| formula | space group | case | theory | remark | result | lab value |
|---|---|---|---|---|---|---|
| LiZr<sub>2</sub>Rh<sub>2</sub>CuSn<sub>2</sub> | R3m, no. 160 | temperature: 600, bands: hse06, carriers: holes, doping: 19 | AMSET without the carriers' screening of phonons (r2SCAN's bands fitted to HSE06's, with spin-orbit coupling) | - | p-type Seebeck coefficient S (10¹⁹ cm⁻³, 600 K, AMSET) 541 μV K⁻¹; p-type PF_max (AMSET, 600 K) 91.1 μW/(cm K²); AMSET best-axis power factor S²σ at optimal hole doping at 600 K 97.7 μW/(cm K²); p-type power factor anisotropy at 600 K (AMSET, best-axis peak over worst-axis value at the same doping) 1.1; peak p-type ZT at 600 K with an assumed lattice thermal conductivity 2.17 | - |
| Zn<sub>4</sub>MnO<sub>5</sub> | I-4, no. 82 | temperature: 300 | r2SCAN+U | without scattering by spins | lattice thermal conductivity along the most conductive direction at 300 K (BTE, r2SCAN+U) 37.80 W/mK; average lattice thermal conductivity of the isotopically pure crystal at 300 K (BTE, r2SCAN+U) 39.83 W/mK; κ<sub>L</sub> along a at 300 K (BTE, r2SCAN+U) 37.06 W/mK; lattice thermal conductivity along the b axis at 300 K (BTE, r2SCAN+U) 37.06 W/mK; κ<sub>ph</sub> ∥ c (300 K, BTE, r2SCAN with Hubbard U) 37.80 W/mK | - |
| RuP<sub>4</sub> | C2/c, no. 15 | temperature: 600, bands: hse06, carriers: holes, doping: 19 | strained cells' levels (r2SCAN, without spin-orbit coupling) | - | valence-band deformation potential 2.5 eV | - |
| Mn5TiO12 | Cmmm | - | HSE06 | - | ρ 5.11 g/cm^3; energy relative to the most stable decomposition products 15 meV per atom | - |
| Nb2VMoSe6 | P6322 | - | HSE06 | - | calculated min. direct gap 1.16 eV | - |
| (0001)-oriented KGaGeAs<sub>2</sub> surface | R3m, no. 160 | - | r2SCAN+rVV10 | may be polar | surface formation energy 0.60 J/m² | - |
| KSnSb | R-3m, no. 166 | - | HSE06 | - | calculated band-gap energy 0.74 eV | KSnSb (P63mc): band gap = 0.54 eV (powder, diffuse reflectance) |
| (111)-oriented LiYBi<sub>2</sub> surface | P4/nmm, no. 129 | - | r2SCAN | - | surface formation energy 0.65 J/m² | - |
| As<sub>2</sub>S<sub>3</sub> | Ia-3, no. 206 | - | r2SCAN+rVV10 | - | ρ 3.36 g/cm^3; cohesive energy per atom 3.15 eV per atom | As2S3 (phase not stated): density = 3.5 g/cm³, cohesive energy = 3.32 eV per atom (heats of formation) |
| Fe7CoAl2Si6 | R-3m | spin-orbit: if heavy | r2SCAN | - | r2SCAN square-wire resistivity ρ (w = 8 nm, T = 300 K, any SOC correction included) 31.7 uOhm cm | - |
| BaNi<sub>4</sub>O<sub>8</sub> | R-3m, no. 166 | - | r2SCAN+U | - | maximum on-site magnetic moment 1.67 Bohr magnetons; μ_0M_s 0.00 T; FM stabilisation energy against the most favourable competing order -2 meV per magnetic atom | - |
| NaGe<sub>3</sub>O | R-3m, no. 166 | - | HSE06 | - | calculated band-gap energy 0.62 eV | - |
| ZnGa2GeP4 | I-42m | temperature: 300 | r2SCAN+rVV10 | - | phonon thermal conductivity κ<sub>ph</sub> in the direction where it is highest, from the Boltzmann equation with r2SCAN at 300 K 59.73 W/mK; average lattice thermal conductivity κ<sub>L</sub> at 300 K without isotope scattering (Boltzmann transport equation, r2SCAN) 65.22 W/mK; relative weight of four-phonon processes in the scattering of heat-conducting phonons at 300 K (r2SCAN Boltzmann transport) 10.4 %; phonon mean free path at 50% cumulative lattice thermal conductivity at 300 K (BTE, r2SCAN) 635.1 nm; phononic thermal conductivity κ<sub>ph</sub> parallel to the crystallographic a axis at 300 K from the BTE at the r2SCAN level 59.31 W/mK; lattice thermal conductivity along the b axis at 300 K (BTE, r2SCAN) 59.31 W/mK | - |
| Ba<sub>6</sub>Sr<sub>2</sub>Pd | Fm-3m, no. 225 | - | r2SCAN+rVV10 | - | V/N 57.0 Å³/atom | - |
| GaAl<sub>3</sub>O<sub>6</sub> | R3, no. 146 | temperature: 300 | Boltzmann equation in the hybrid HSE06 | - | orientation-averaged phonon thermal conductivity at 300 K calculated with the HSE06 hybrid functional 18.3 W/mK; lowest directional lattice thermal conductivity at 300 K from the Boltzmann transport equation with HSE06 17.84 W/mK; κ<sub>L</sub>,max/κ<sub>L</sub>,min at 300 K (HSE06, BTE) 1.08; average phonon linewidth as a percentage of frequency at 300 K from a BTE calculation at the HSE06 level 1.04 %; relative weight of the Wigner coherence term in κ<sub>lat</sub> at 300 K (BTE with the HSE06 hybrid functional) 2.51 % | - |
| LiTiAl<sub>2</sub> | I4/mmm, no. 139 | - | r2SCAN | - | ρ 2.83 g/cm^3; energy relative to the most stable decomposition products 209 meV per atom; cohesive energy per atom 3.50 eV per atom; total DOS at the Fermi energy 0.51 per eV per atom | - |